DFT results

Al2Te3 in Cc, (201) surface | r2SCAN | γ_surf 0.3 J/m^2
Y2CSe in R-3m | Boltzmann equation in the hybrid HSE06 | off-diagonal share of the lattice thermal conductivity at 300 K in an HSE06 BTE calculation 1.56 % | lattice thermal conductivity anisotropy ratio κ_max/κ_min at 300 K (BTE, HSE06) 1.03 | HSE06-BTE phonon thermal conductivity at 300 K, minimised over all directions 8.89 W/m·K | HSE06 mean relative line width of the phonon modes at 300 K from the Peierls-Boltzmann equation 1.80 % | Tr(κph)/3 at 300 K at the HSE06 level 8.97 W/m·K
α-Bi2O3 in P21/c, (10-1) surface | r2SCAN | γ_surf 0.4 J/m^2
wurtzite HgSe in P63mc | r2SCAN | volume 30 Å³/atom; vs expt.: HgSe (F-43m): volume = 27.98 Å³/atom (diffraction)
Sc5Sb2 in Cmcm | r²SCAN+rVV10 (remark: the magnetic order is undecided) | magnetic moment per atom 0.1 μB per atom
β-GaO(OH) in Pmn21 | Boltzmann equation in r²SCAN+rVV10 | proportion of κL due to wave-like phonon tunnelling at 300 K (Boltzmann equation, r2SCAN) 1.55 % | highest-to-lowest directional ratio of lattice thermal conductivity κl at 300 K obtained by solving the BTE with r2SCAN force constants 1.66 | smallest principal value of the lattice thermal conductivity tensor at 300 K from the Boltzmann transport equation with r²SCAN 11.49 W/m·K | average phonon linewidth-to-frequency ratio at 300 K from the Boltzmann transport equation with r2SCAN 1.57 % | average lattice thermal conductivity at 300 K from the Boltzmann transport equation with r2SCAN 14.21 W/m·K
TlAgS in Pnma | r2SCAN | theoretical density 7.84 g/cc | ΔE vs. competing phases 12 meV atom⁻¹ | cohesive energy per atom 2.92 eV per atom
gamma-CuMoO4 | r²SCAN+U, with HSE06's ε∞ | εs 12
Ti2AlGe3 in Amm2 | r²SCAN+rVV10, for the best-conducting or the mean polarisation (remark: above a zero of ε1 at 0.81 eV that is too damped to count) | ħω_p of the lowest plasmon (most conductive polarisation or polarisation average) 18.21 eV
WRu3 in P63/mmc | Eliashberg theory (on r²SCAN's linear response, with PBEsol's spin-orbit correction) | intrinsic coherence length ξ0 (r²SCAN, SOC-corrected where applicable) 27 nm | r2SCAN λ⟨ω²⟩ with spin-orbit correction where applied 336 meV² | α²F-weighted log-average phonon energy from r2SCAN, including any correction for SOC 17.7 meV
Cu2GeSe2S in Imm2 | r2SCAN | magnetic moment per atom 0.0 μB per atom
KTlO2 in R-3m | r²SCAN+rVV10 | shear modulus of elasticity 36 GPa | Young's modulus 94 GPa
PbMg2GeN4 in Pmn21 | r2SCAN | bulk elastic modulus 135 GPa
Ti3Nb2Mo in C2/m | r2SCAN | theoretical density 6.90 g/cc | ΔE vs. competing phases 27 meV atom⁻¹ | cohesive energy per atom 5.45 eV per atom | total density of states (TDOS) at EF 1.21 per eV per atom
Zn2BeO3 in Imm2 | Boltzmann equation in r²SCAN+rVV10 | proportion of κL due to wave-like phonon tunnelling at 300 K (Boltzmann equation, r2SCAN) 0.71 % | highest-to-lowest directional ratio of lattice thermal conductivity κl at 300 K obtained by solving the BTE with r2SCAN force constants 1.21 | smallest principal value of the lattice thermal conductivity tensor at 300 K from the Boltzmann transport equation with r²SCAN 22.34 W/m·K | average phonon linewidth-to-frequency ratio at 300 K from the Boltzmann transport equation with r2SCAN 0.94 % | average lattice thermal conductivity at 300 K from the Boltzmann transport equation with r2SCAN 24.14 W/m·K
alpha-Ti | r2SCAN | volume 17 Å³/atom; vs expt.: volume = 17.66 Å³/atom (diffraction)